Computed values

With r2SCAN, we obtain for Ca2PbN (#63) an enthalpy of formation of -0.86 eV per atom.
With r2SCAN, we obtain for CuIn4 (#229) a total magnetic moment per atom of 0.00 μ_B/atom.
Calculations on YTiNbO6 (#14) with r2SCAN yield an atomic volume of 11.7 Å3/atom.
With r2SCAN, we obtain for Ba3ZrO5 (#38) an atomic volume of 18.2 Å3/atom.
With r²SCAN+rVV10, we obtain for Li2CdI4 (#121) an atomic volume of 35.7 Å3/atom.
With r²SCAN+rVV10, we obtain for Ca2IrI (R-3m) a total magnetic moment per atom of 0.00 μ_B/atom.
With PBEsol, harmonic, we obtain for Y2Ge3 (#71) a lowest non-acoustic phonon frequency at Γ using the PBEsol functional (negative values denote imaginary modes) of 89 cm-1, a highest Γ-point phonon frequency without LO-TO splitting (PBEsol) of 241 cm-1, a lowest phonon frequency at cell-doubling q-points (PBEsol, negative if imaginary) of -8 cm-1 and a maximum lattice vibrational frequency at the PBEsol level of 241 cm-1.
With r²SCAN+rVV10, we obtain for In2SiF6 (#164) a theoretical direct gap E_g^dir of 4.24 eV.
With r²SCAN+rVV10, we obtain for PtTe (#164) an atomic volume of 25.8 Å3/atom. As measured, PtTe (P63/mmc) has a volume of 19.93 Å³/atom (diffraction).
With r²SCAN+rVV10, we obtain for BaSi6 (#12) a majority-minus-minority spin polarisation of the current of 0.0 %, a square root of the Fermi-surface average of v_F² of 4.82 10⁵ m/s, a minimum plasma energy ħω_p over all directions of 0.93 eV, a ρ × λ of 154.8 10⁻¹⁶ Ω m², a ρλ along the best axis of 104.8 10⁻¹⁶ Ω m² and a ρ × λ (worst-case axis) of 242.1 10⁻¹⁶ Ω m².
Calculations on RbInO2 (I-42d) with r2SCAN yield an enthalpy of formation of -1.69 eV per atom.
With r2SCAN, we obtain for Na5(HPO4)(PO4) (Cm) an atomic volume of 12.7 Å3/atom.
With r²SCAN+rVV10, harmonic, we obtain for GeOsSe (#14) (element: Ge) a r2SCAN+vdW rms vibrational amplitude of Ge per Cartesian direction at 298 K of 0.063 angstrom.
Calculations on IBrCl2 (#2) with r2SCAN yield a main component V_zz of the iodine EFG tensor of -171.31 10²¹ V/m², an I quadrupolar asymmetry parameter η_Q of 0.03 and a highest ¹²⁷I NQR frequency of 854.8 MHz.
Calculations on Rb2LiScF6 (#225) with r2SCAN yield an enthalpy of formation of -3.60 eV per atom.
With r²SCAN, of the electrons alone, at long wavelengths, we obtain for Pb(HCO2)2 (#14) an index of refraction of 1.763 and a refractive index anisotropy (Δn) of 0.178.